Computed values

Calculations on SrCa3Pt in Pm-3m with DFT (r2SCAN) yield an enthalpy of formation of -0.48 eV atom⁻¹. With vdW-DF3-opt2, we obtain for orthorhombic BaCa7Br8F8 in #25 an enthalpy of formation of -3.15 eV atom⁻¹. Calculations on Th3Al3Si in Imm2 with DFT (PBEsol) yield an enthalpy of formation of -0.44 eV atom⁻¹. Calculations on tetragonal Ti3P in #82 with DFT (r2SCAN) yield an enthalpy of formation of -0.91 eV atom⁻¹. With DFT (r2SCAN), we obtain for PtGe2O6 in P-31m an enthalpy of formation of -1.34 eV atom⁻¹. Calculations on tetragonal Na2BaSnS4 in #121 with DFT (r2SCAN) yield an enthalpy of formation of -1.40 eV atom⁻¹. Calculations on tetragonal LiCu2P2 in #139 with r²SCAN+rVV10 yield an enthalpy of formation of -0.38 eV atom⁻¹. Calculations on tetragonal Y2SbO2 in #139 with DFT (r2SCAN) yield an enthalpy of formation of -2.97 eV atom⁻¹. Calculations on Yb2MgF6 in I4/mmm (no spin) with DFT (r2SCAN) yield an enthalpy of formation of -3.83 eV atom⁻¹. Calculations on tetragonal HgCl4 in #87 with r²SCAN+rVV10 yield an enthalpy of formation of -0.30 eV atom⁻¹. With DFT (PBEsol), we obtain for tetragonal LiScHf2N4 in #119 an enthalpy of formation of -1.72 eV atom⁻¹. Calculations on tetragonal Li2RuP2 in #127 with DFT (r2SCAN) yield an enthalpy of formation of -0.71 eV atom⁻¹. Calculations on monoclinic Na3ScAl2F12 in #5 with DFT (r2SCAN) yield an enthalpy of formation of -3.65 eV atom⁻¹. Calculations on monoclinic Y6Ir2Br7 in #12 with DFT (PBEsol) yield an enthalpy of formation of -1.46 eV atom⁻¹. Calculations on monoclinic WSb2O7 in #7 with DFT (r2SCAN) yield an enthalpy of formation of -1.79 eV atom⁻¹. With DFT (r2SCAN), we obtain for monoclinic BiHg2F5 in #11 an enthalpy of formation of -1.91 eV atom⁻¹. With DFT (r2SCAN), we obtain for monoclinic LiGe2As3 in #9 an enthalpy of formation of -0.20 eV atom⁻¹. With DFT (r2SCAN), we obtain for alpha-Ta2C in P-3m1 an enthalpy of formation of -0.70 eV atom⁻¹. Experiment gives it a formation enthalpy of -200 kJ/mol, or -0.692 eV per atom (give or take 0.033, derived from data at 1,740 to 1,900 K, at 298 K, from equilibrium pressures of CO). Calculations on hexagonal ThAuSn in #194 with DFT (r2SCAN) yield an enthalpy of formation of -0.68 eV atom⁻¹. Calculations on tetragonal HfRe2N in #139 with DFT (r2SCAN) yield an enthalpy of formation of -0.75 eV atom⁻¹. With DFT (r2SCAN), we obtain for orthorhombic NaBeBN2 in #69 an enthalpy of formation of -1.03 eV atom⁻¹. Calculations on Li5Cu2Si2 in P-3m1 with r²SCAN+rVV10 yield an enthalpy of formation of -0.27 eV atom⁻¹. With r²SCAN+rVV10, we obtain for orthorhombic CaPbTi2O6 in #31 an enthalpy of formation of -3.03 eV atom⁻¹. Calculations on tetragonal Li7Lu2Ir3 in #123 with DFT (PBEsol) yield an enthalpy of formation of -0.27 eV atom⁻¹.